DFT results

With DFT (r2SCAN), we obtain for Al3Cu4Ag3 (P3m1, #156) (+1.5% (0001) biaxial strain) an average volume per atom of 14.7 A^3/atom.
Calculations on HfCrSb2 (P-3m1) (+1% biaxial strain in the (0001) plane) with rSCAN yield a magnetic moment of 0.00 Bohr magnetons per atom.
Calculations on B2 CoHf with DFT (PBEsol) (remark: not the ground state; doubtful) yield an average DOS within approximately ±0.2 eV of the Fermi level of 1.002 states/eV per atom, a largest local magnetic moment (spin contribution) of 0.718 Bohr magnetons, an orientationally averaged unscreened plasma frequency of 5.627 eV and a directionally averaged resistivity–mean free path product of 6.835 10⁻¹⁶ Ω m².
With DFT (PBE), we obtain for LaZnSbS (P4/nmm) (-4.5% biaxial strain in the (100) plane) (remark: doubtful) an average DOS within approximately ±0.2 eV of the Fermi level of 0.112 states/eV per atom.
With PW91, we obtain for Ru2WZr3Si3 (Amm2, #38) (under biaxial strain of +3% in the (001) plane, other dimensions fixed) an average DOS within approximately ±0.2 eV of the Fermi level of 0.432 states/eV per atom.
Calculations on Nb2CN (P3m1, #156) with r2SCAN+rVV10 yield an average DOS within approximately ±0.2 eV of the Fermi level of 0.630 states/eV per atom.
With DFT (r2SCAN), we obtain for Ti (Im-3m, #229) (at 2 gigapascals) an average volume per atom of 16.9 A^3/atom. Experiment gives Ti (Im-3m) at ambient pressure a volume of 17.68 Å³/atom (298 K, diffraction).
Calculations on InNaClBr (P4mm, #99) with DFT (PBEsol) yield an average ε_∞ of 4.943 and a long-wavelength refractive index n_∞ averaged over polarisation directions of 2.223.
Calculations on Heusler AlFe2V with DFT (LDA) (remark: doubtful) yield an average DOS within approximately ±0.2 eV of the Fermi level of 0.105 states/eV per atom.
Calculations on Ga6P3As2Sb (Cm, #8) (+1% (010) biaxial strain) with MACE-MPA-0+D3(BJ) (machine-learned potential) yield an average volume per atom of 22.6 A^3/atom.
With DFT (r2SCAN), we obtain for HfZr2N3 (P-3m1) (+1.2% uniaxial strain along [11-20]) a lattice parameter a of 3.226 angstrom, a c of 15.79 angstrom, a calculated density of 9.335 g cm⁻³, an average nearest-neighbor distance of 2.261 angstrom, a shortest bond length from Hf to its first coordination sphere of 2.232 angstrom and a longest Hf–X distance (X = first-shell neighbor) of 2.255 angstrom.
With DFT (PBE), we obtain for OsCaO2Se (P4/mmm, #123) (at 12 gigapascals) (remark: doubtful) an average DOS within approximately ±0.2 eV of the Fermi level of 0.431 states/eV per atom.
With DFT (LDA), we obtain for ordered ZnS0.6Se0.2Te0.2 (R3m, #160) (remark: without LO-TO splitting) a top zone-centre optical mode of 347 cm⁻¹.
With DFT (r2SCAN), we obtain for Al3YTe4 (I422, #97) (with the lattice vectors of YIn3Te4) an average DOS within approximately ±0.2 eV of the Fermi level of 0.680 states/eV per atom.
Calculations on CdSiNSb (P3m1, #156) with PW91 yield a calculated band gap of 0.00 eV.
Calculations on GeSiO4 (C2221) (+2% biaxial strain in the (001) plane) with DFT (PBEsol) yield a lattice parameter a of 7.202 angstrom, a lattice constant b of 7.210 angstrom, a c of 6.988 angstrom, a calculated density of 3.015 g cm⁻³, an average nearest-neighbor distance of 1.648 angstrom and a shortest bond length from Ge to its first coordination sphere of 1.742 angstrom.
Calculations on NiRhCo2P2 (P-62m, #189) (+2% [0001] uniaxial strain, lateral dimensions fixed) with DFT (r2SCAN) (remark: doubtful) yield an average DOS within approximately ±0.4 eV of the Fermi level of 0.599 states/eV per atom and a spin polarisation near the Fermi level of -53.95 %.
Calculations on ZrTiSi4 (F222) (+1.6% biaxial strain in the (001) plane) with DFT (PBEsol) yield a calculated band gap of 0.00 eV.
Calculations on Hf2Zr3TiN6 (P3m1) (-2.4% biaxial strain in the (0001) plane) with DFT (PBEsol) yield an average volume per atom of 10.9 A^3/atom.
With DFT (PBE), we obtain for CrTi2S2Se4 (P3m1, #156) an average DOS within approximately ±0.2 eV of the Fermi level of 0.402 states/eV per atom, a spin polarisation near the Fermi level of 41.31 % and a largest local magnetic moment (spin contribution) of 2.914 Bohr magnetons.
With r2SCAN+SOC, we obtain for InTlNP (R3m, #160) (at 6 gigapascals) an electronic DOS g(E_F) of 0.152 states/eV per atom.
Calculations on CdHg4S5 (R3m) with Stillinger-Weber (force field) (remark: without LO-TO splitting) yield a top zone-centre optical mode of 367 cm⁻¹.
Calculations on hexagonal WSi2 (P6_222, #180) with SevenNet-0 (machine-learned potential) yield an average volume per atom of 13.7 A^3/atom. When WSi2 (I4/mmm) is measured, the volume is 13.48 Å³/atom (diffraction).
With DFT (PBE), we obtain for an ultrathin sheet of MoTe2 (remark: without LO-TO splitting) a top zone-centre optical mode of 284 cm⁻¹.
Calculations on YLa (P-6m2, #187) (at 8 gigapascals) with DFT (PBE) (remark: without LO-TO splitting) yield a top zone-centre optical mode of 131 cm⁻¹.
With PET-OMat-S (machine-learned potential), we obtain for CoNiCu2 (P3m1) (-1% biaxial strain in the (0001) plane) an average volume per atom of 11.2 A^3/atom.
With MACE-MPA-0 (machine-learned potential), we obtain for Nb5C6 (P6_3/mcm, #193) a min. optical phonon freq. at Γ (imag. as negative) of 106.5 cm⁻¹.
With DFT (r2SCAN), we obtain for Ac2ZnPb (Fm-3m) a formation enthalpy of -0.44 eV/atom.
With WC, we obtain for ordered Cd0.6Zn0.4Se (R3m, #160) a calculated smallest direct gap of 0.629 eV. In the lab, Cd0.6Zn0.4Se (alloy, hexagonal wurtzite, P63mc) shows a band gap of 2.2 eV (film, 300 K, optical transmission).
With DFT (PBE), we obtain for InSc2N3 (P-3m1, #164) (under biaxial strain of +2.4% in the (0001) plane, other dimensions fixed) an average nearest-neighbor distance of 2.304 angstrom, a shortest bond length from N to its first coordination sphere of 2.284 angstrom and a longest N–X distance (X = first-shell neighbor) of 2.368 angstrom.
Calculations on Mn2YBaO5 (P4/mmm, #123) (spin-restricted) with LAK yield an average DOS within approximately ±0.2 eV of the Fermi level of 1.337 states/eV per atom.
With EAM (force field), we obtain for Na (C2/m, #12) an average volume per atom of 43.2 A^3/atom. In experiments on Na (Im-3m), the volume is 39.49 Å³/atom (293 K, diffraction).